Computed values

TaIrS4 (space group Pmn21), +1.6% equibiaxial strain in (001)
functional: PET-MAD-S 1.6+D3(BJ) (machine-learned potential)
cell volume per atom: 20 A^3/atom

HfSnO4 (space group P-421m)
functional: GGA-PBE
cell volume per atom: 13 A^3/atom

Sc2AlBi3 (space group P-6m2)
functional: SevenNet-l3i5 (machine-learned potential)
cell volume per atom: 28 A^3/atom

CuSn3O4 (space group P4mm)
functional: PBE+D3(BJ)
remark: not the ground state
cell volume per atom: 17 A^3/atom

LaInO3 (space group R-3c), under uniaxial strain of +2% in the [0001] direction
functional: GGA-PBE
cell volume per atom: 15 A^3/atom
observed: unstrained LaInO3 (Pnma): volume = 13.97 Å³/atom (295 K, diffraction)

TaNbO5 (space group Pm), pressurized to 12 GPa
functional: RPBE
cell volume per atom: 13 A^3/atom

EuNiPdAl9 (space group P-6m2)
functional: SevenNet-l3i5 (machine-learned potential)
cell volume per atom: 18 A^3/atom

rock salt SrO (space group Fm-3m), pressurized to 6 GPa
functional: r²SCAN
cell volume per atom: 16 A^3/atom
observed: SrO (Fm-3m) at ambient pressure: volume = 17.01 Å³/atom (diffraction)